PBE+D3(BJ) run on Nb₂LiNaBr₁₂ (space group Pc) finished: computed band gap = 1.46 eV
PBE+D3(BJ) run on Al₂TeSe (space group R3m), isolated sheet, number of layers: 1 finished: formation energy = -0.38 eV/atom
r²SCAN+rVV10 run on Ni₂PtCoSi₄ (space group P2₁/m), (001) surface, 7.7 Å thick film (remark: doubtful: it includes the strain energy of another functional's geometry) finished: surface energy = 1.99 J/m2
DFT-LDA run on GaAlIn₄N₆ (space group Cm), neutral vacant In site (VIn) (site 1 of 4), pure-element reservoirs, 36-atom supercell (remark: doubtful: it includes the strain energy of another functional's geometry) finished: formation energy = 6.45 eV
WC run on KMgZn3AsO3 (space group Amm2) finished: formation energy = -1.16 eV/atom
DFT (PBEsol) run on Li3Al2 (space group R-3m), under +1% of biaxial strain in the (0001) plane ({111} on the underlying cubic axes) finished: lattice constant a = 4.486 Å, lattice constant c = 14.09 Å; vs experiment: unstrained Li3Al2 (R-3m): a = 4.508, c = 14.259 Å
SevenNet-l3i5 (machine-learned potential) run on NiCoFe₂ (space group Pmmm) (remark: without LO-TO splitting) finished: highest zone-center phonon frequency = 228 cm-1
DFT-LDA run on diiron arsenide (Fe₂As) (space group P4/nmm), (001) surface, 5.8 Å thick film (remark: doubtful: it includes the strain energy of another functional's geometry) finished: surface energy = 1.51 J/m2
DFT-LDA run on 3R-molybdenum(IV) sulfide (space group R3m), isolated sheet, 2 monolayers (remark: doubtful) finished: electron affinity = 4.50 eV; vs experiment: MoS2 (P63/mmc): electron affinity = 4 eV
HSE06@PBE run on 2H-aluminium nitride, (11-20) surface, 4.7 Å thick film finished: computed smallest direct gap = 3.234 eV; vs experiment: bulk AlN (P63mc): band gap = 6.1 eV (direct)
HSE06@PBE run on BiBaLi (space group P-62m) finished: computed band gap = 1.04 eV
DFT (PBEsol) run on CdZnP₄ (space group F222) finished: volume = 19.8 Å³/atom
PET-MAD-S 1.6+D3(BJ) (machine-learned potential) run on Ga₃InSb₄ (space group P-43m) finished: bulk modulus = 48 GPa
HSEsol run on GeSi₂N₄ (space group P2₁/m), substitutional In impurity at the Ge site (InGe), 1 of 4 replaced (remark: doubtful) finished: net spin moment of the cell = 1 μB
DFT-LDA run on SnGe₃ (space group R3m), substitutional In impurity at the Sn site (InSn), 25% In doping finished: density of states within about 0.4 eV of the Fermi level = 0.178 states/eV per atom
MACE-MPA-0 (machine-learned potential) run on rutile titania (space group P4₂/mnm), (001) surface, 5.9 Å thick film finished: surface energy = 0.85 J/m2; vs experiment: TiO2 (rutile, P42/mnm): mean surface energy = 2.2 J/m² (surface enthalpy)
r²SCAN+D3(BJ) run on Zn5S4Te (space group I-4m2), (100) surface, 7.8 Å film finished: ionization energy = 5.23 eV
PET-OMAD-S+D3(BJ) (machine-learned potential) run on BiNaO₂ (space group C2/c) finished: volume = 14.5 Å³/atom; vs experiment: volume = 15.60 Å³/atom (diffraction)
DFT-LDA run on LiRh2As (space group Fm-3m), (110) surface, 10.3 Å film (remark: doubtful: it includes the strain energy of another functional's geometry) finished: surface energy = 1.33 J/m2
SevenNet-0 (machine-learned potential) run on tungsten digermanide (WGe₂) (space group I4/mmm) finished: volume = 15.5 Å³/atom
r2SCAN meta-GGA run on CaAsP2 (space group C2/m) finished: formation energy = -0.68 eV/atom
GFN1-xTB (tight binding) run on SnSi (space group F-43m) finished: elastic Debye temperature = 257.3 K
HSE03 run on gallium monosulfide (GaS), isolated sheet, biaxially strained in-plane by +1.2% finished: ionization energy = 6.61 eV
HSE06@PBE run on stishovite (SiO2) (space group P42/mnm), (001) surface, 4.0 Å film finished: electron affinity = 4.59 eV; vs experiment: SiO2 (amorphous): electron affinity = 0.9 eV (300 K, approximate)
HSE06 hybrid DFT run on AlBN₂, isolated sheet finished: electron affinity = 1.66 eV
DFT (PBE) run on theta-tantalum mononitride (space group P-6m2), neutral vacant Ta site (VTa), 36-atom simulation cell, N-rich chemical potentials finished: formation energy = 1.06 eV
SevenNet-l3i5 (machine-learned potential) run on K₂Sb₂ZrS₆ (space group P-3), neutral vacant Sb site (VSb), pure-element reservoirs, 33-atom supercell finished: formation energy = 2.19 eV
rSCAN run on 2H-niobium disulphide, isolated sheet, 2 monolayers finished: work function = 6.28 eV
AM05 run on TiWRuCu (space group P4mm), (110) surface, 4.4 Å film finished: density of states within about 0.2 eV of the Fermi level = 0.908 states/eV per atom
DFT (PBEsol) run on In₈NiCuAg₂ (space group P422) finished: density = 8.641 g/cm³, mean distance to the nearest neighbour = 2.779 Å, lattice constant a = 6.665 Å, lattice constant c = 5.436 Å, mean distance from Cu to its 10 nearest neighbours = 2.858 Å, mean distance from Ni to its 10 nearest neighbours = 2.791 Å
DFT (PBEsol) run on TiWSi₂ (space group Imm2), (100) surface, 9.3 Å thick film finished: density of states within about 0.2 eV of the Fermi level = 0.532 states/eV per atom
r²SCAN+D3(BJ) run on Pb₂SiGeO₈ (space group Pm) (remark: doubtful: it includes the strain energy of another functional's geometry) finished: formation energy = -1.54 eV/atom